DFT results

We ran HSE06@PBE on SrC2N2Se2 (C2/c) and found that its computed band gap is 4.34 eV.

We ran DFT-r2SCAN on TiSiC2 (Cm) (pressurized to 3 GPa) and found that its reciprocal of the direction-averaged inverse hole effective mass is 0.839 m0.

When tetragonal rutile SnO2 ((110) in-plane biaxial strain of +2%, no out-of-plane cell relaxation) is calculated with rigid-ion Morse (force field), the E_strained − E_unstrained is 15.67 meV/atom and the average in-plane stress (tensile positive) is 9.941 GPa.

We ran DFT-r2SCAN on Ti2CuAl (Cmmm) (pressurized to 2 GPa) and found that its density of states within about 0.2 eV of the Fermi energy is 0.912 states/eV per atom and its mean carrier speed at the Fermi energy is 3.228 10⁵ m/s.

We ran DFT-PBEsol on YbSiCO (P3m1) (remark: doubtful) and found that its mean carrier speed at the Fermi energy is 1.807 10⁵ m/s.

We ran LDA+SOC on Sc2InAlN4 (P4/mmm) and found that its computed band gap is 0.74 eV.

We ran revTPSS on TiZr2Ta5Si4 (Cmm2) (remark: doubtful: it includes the strain energy of another functional's geometry) and found that its formation energy per atom is -0.71 eV/atom.

When LiMgF3 (Pm-3m) is calculated with DFT (LDA), the computed Eg^dir is 4.166 eV.

Experimentally, TlGaTe2 (I4/mcm) has a volume of 30.48 Å³/atom (diffraction). We ran DFT-PBEsol on TlGaTe2 (P4/mmm) and found that its cell volume per atom is 28.7 Å³/atom.

When HfGe4SiN8 (R3m) ((10-10) in-plane biaxial strain of +1.6%, no out-of-plane cell relaxation) is calculated with HSE06@PBE, the computed Eg^dir is 2.731 eV.

When Mo3IrCuAl3 (P3m1) is calculated with PET-MAD-S 1.6 (machine-learned potential), the lowest optical phonon frequency at Γ (imaginary shown as negative) is 91.51 1/cm.

When CoNiAl2 (P4/mmm) (pressurized to 16 GPa) is calculated with MACE-MPA-0 (machine-learned potential), the cell volume per atom is 11.0 Å³/atom.

We ran DFT (LDA) on GeSi2O6 (C222) (pressurized to 6 GPa) and found that its cell volume per atom is 13.4 Å³/atom.

We ran PBE+D3(BJ) on SnReSSe3 (P3m1) (biaxially strained by -1% in the (0001) plane) and found that its density of states within about 0.2 eV of the Fermi energy is 0.590 states/eV per atom, its E_strained − E_unstrained is 1.892 meV/atom and its average in-plane stress (tensile positive) is -1.342 GPa.

When Fe6ZnSi (P2/m) is calculated with DFT-PBE, the smallest first-neighbour distance of zinc is 2.469 Å and the maximum distance from Zn to its first-shell neighbors is 3.033 Å.

In experiments on unstrained CsHgCl3 (Pm-3m), the volume is 32.20 Å³/atom (diffraction). When cubic CsHgCl3 (Pm-3m) (-0.75% uniaxial strain along [110]) is calculated with PBEsol+D3, the cell volume per atom is 29.4 Å³/atom.

We ran DFT-PBE on PbFe2ZrO6 (R3) (-1% uniaxial strain parallel to [0001]) and found that its maximum site-projected spin moment is 3.734 μB, its E_strained − E_unstrained is 0.587 meV/atom and its σ (uniaxial, tension positive) is -1.291 GPa.

Experimentally, Hf2Ni (I4/mcm) has a = 6.405, c = 5.252 Å. When Hf2Ni (I4/mcm) is calculated with DFT-PBEsol, the calculated density is 13.39 g/cc, the mean nearest-neighbor separation is 2.653 Å, the unit cell dimension a is 6.334 Å, the unit-cell parameter c is 5.141 Å and the mean Hf-site bond distance (CN = 15) is 3.088 Å.

When In (P6_3/mmc) is calculated with DFT-PBEsol (remark: without LO-TO splitting), the highest phonon wavenumber at q = 0 (without LO–TO splitting) is 117 1/cm.

We ran PBE+D3(BJ) on In6Ga2Se5S3 (P3m1) (+1.5% uniaxial strain parallel to [1-100]) and found that its unit cell dimension a is 3.948 Å, its unit-cell parameter c is 32.35 Å, its calculated density is 5.064 g/cc, its mean nearest-neighbor separation is 2.572 Å, its smallest first-neighbour distance of gallium is 2.522 Å and its maximum distance from Ga to its first-shell neighbors is 2.631 Å.

When Ga4P3Bi (Amm2) is calculated with DFT-PBE, the calculated density is 5.093 g/cc, the mean nearest-neighbor separation is 2.433 Å, the unit cell dimension a is 4.038 Å, the unit-cell parameter b is 8.140 Å, the unit-cell parameter c is 11.52 Å and the mean Bi-site bond distance (CN = 4) is 2.642 Å.

Experimentally, unstrained Si3N4 (P63/m) has a volume of 10.39 Å³/atom (150 K, diffraction). When beta-Si3N4 (P6_3/m) (biaxially strained by +1% in the (10-10) plane) is calculated with DFT-PBEsol, the cell volume per atom is 10.6 Å³/atom.

We ran AM05 on SrMgO2 (R-3m) (pressurized to 4 GPa) and found that its cell volume per atom is 12.6 Å³/atom.

When HfGeTiO6 (Imm2) is calculated with DFT-r2SCAN (remark: doubtful), the reciprocal of the direction-averaged inverse hole effective mass is 0.790 m0.

When HfTiVN3 (P3m1) is calculated with SevenNet-l3i5 (machine-learned potential), the lowest optical phonon frequency at Γ (imaginary shown as negative) is 126.1 1/cm.

We ran rev-vdW-DF2 on MnVS3 (C2/m) and found that its maximum site-projected spin moment is 3.789 μB.

We ran GLLB-SC on HgMg2S3 (P63mc) and found that its computed Eg^dir is 2.334 eV.

When an isolated sheet of VSeTe (in the MoSeTe lattice) is calculated with HSEsol (remark: doubtful), the VBM depth below vacuum is 4.97 eV.

Experimentally, Nb3Si (Pm-3m) has a volume of 18.79 Å³/atom (diffraction). When Nb3Si (Pm-3m) is calculated with DFT-r2SCAN, the cell volume per atom is 16.7 Å³/atom.

When HfTiO4 (I-4m2) (+2% biaxial strain in the (001) plane, other dimensions held) is calculated with DFT-PBEsol (remark: without LO-TO splitting), the highest phonon wavenumber at q = 0 (without LO–TO splitting) is 622 1/cm.

We ran DFT-r2SCAN on AuAg9InSn (P4mm) (+1% uniaxial strain parallel to [001]) and found that its density of states within about 0.4 eV of the Fermi energy is 0.282 states/eV per atom, its E_strained − E_unstrained is 0.489 meV/atom and its σ (uniaxial, tension positive) is 0.551 GPa.

We ran PET-MAD-S 1.6 (machine-learned potential) on rutile-type ZrO2 (P42/mnm) (+2.4% biaxial strain in the (001) plane) and found that its E_strained − E_unstrained is 14.41 meV/atom and its average in-plane stress (tensile positive) is 7.302 GPa.